| Compound | Symmetry | Case | Theory | Remark | Result | experiment |
|---|---|---|---|---|---|---|
| ZnMoO4 | P2/c | - | the Bethe-Salpeter equation for an X-ray absorption spectrum (on r2SCAN's bands) | at one of O's 2 sites | X-ray absorption cross section at the first maximum of the oxygen K edge from the Bethe–Salpeter equation 3.14 Mb | - |
| In$_{2}$TiZr$_{9}$ | Pmmm, orthorhombic | - | r²SCAN | - | cell volume per atom 22 Å3/atom | - |
| Al$_{2}$Ga$_{4}$O$_{9}$ | C2/m, monoclinic | - | r²SCAN | - | net magnetization 0.0 μ_B/atom | - |
| Mo$_{2}$WO$_{6}$ | P2$_{1}$/c, monoclinic | temperature: 300 | r²SCAN | - | fractional four-phonon contribution to the inverse lifetime of heat-carrying phonons at 300 K from Boltzmann transport theory at the r2SCAN level 1.7 %; cutoff MFP giving half of the total lattice thermal conductivity at 300 K by the BTE with the r2SCAN meta-GGA 125.9 nm | - |
| HgIn2O4 | Fd-3m | - | Boltzmann equation in r2SCAN | - | coherence fraction κ$_{C}$/(κ$_{P}$ + κ$_{C}$) at 300 K from r2SCAN BTE calculations 10.21 %; ratio of κ$_{L}$ in the most conductive direction to that in the least conductive at 300 K (Boltzmann transport, r²SCAN) 1.00; lattice contribution to the thermal conductivity along the least conducting axis at 300 K, calculated by solving the BTE with the r²SCAN functional 4.30 W/mK; mean relative phonon linewidth at 300 K (BTE, r2SCAN) 2.30 %; average κ$_{L}$ at 300 K (BTE, r2SCAN) 4.30 W/mK; r2SCAN orientationally averaged lattice thermal conductivity κ$_{lat}$ for 20 nm grains at 300 K 2.49 W/mK | - |
| inverse spinel Al$_{2}$NiO$_{4}$ | Imma, orthorhombic | - | r2SCAN, with a whole hole | - | σ$_{abs}$ at the first O K-edge XAS peak (FCH) 0.176 Mb; O K-edge first-peak energy with a full core hole 531.31 eV; energy of the first inflection in the oxygen K-edge XANES in the full core-hole (FCH) approximation 530.9 eV; photon energy of the most intense O 1s NEXAFS resonance with a full core hole 539.0 eV | - |
| Cu4HfTe4 | I-42m | gap: HSE06, wavelength: 800, thickness: 500 | r2SCAN with independent particles and HSE06's gap, at 800 nm | - | refractive index n at 800 nm (below the direct band gap) 3.257; Δn at 800 nm (for hν < direct E$_{g}$) 0.033 | - |
| BiSnO2Cl | I4mm | - | HSE06+D3 | - | computed E$_{g}$ 2.3 eV | - |
| Pd$_{2}$Nd$_{5}$O$_{12}$ | C2/m, monoclinic | - | r²SCAN | - | shear modulus μ 59 GPa; E 157 GPa | - |
| Sb$_{3}$Te$_{2}$S$_{2}$ | C2/m, monoclinic | - | r2SCAN, intrinsic part, bands filled at 300 K | - | collinear spin Hall conductivity from r2SCAN with spins parallel to the spin current 275 ħ/e S/cm; r2SCAN SHC -66 ħ/e S/cm | - |
| Sn$_{2}$Mg$_{2}$AsP$_{3}$ | C2, monoclinic | (30$\bar{1}$) facet | r2SCAN+rVV10 | - | surface energy γ 0.9 J/m^2 | - |
| CuAu-ordered Ga$_{2}$SbAs | P$\bar{4}$m2, tetragonal | - | r2SCAN+rVV10 | - | shear modulus μ 40 GPa; E 99 GPa | - |
| Nb$_{2}$BaO$_{6}$ | Pbam, orthorhombic | - | r2SCANh | - | cell volume per atom 14 Å3/atom | Nb2BaO6 (P21/c): volume 13.86 Å³/atom (diffraction) |
| HgAgAsS$_{3}$ | Cc, monoclinic | (010) facet | r2SCAN+rVV10 | - | surface energy γ 0.4 J/m^2 | - |
| V$_{3}$LaO$_{9}$ | P2$_{1}$/m, monoclinic | - | HSE | - | cell volume per atom 13 Å3/atom | - |
| Mn2FeTaO6 | R3 | - | r2SCAN+U | - | shear modulus μ 64 GPa; E 171 GPa | - |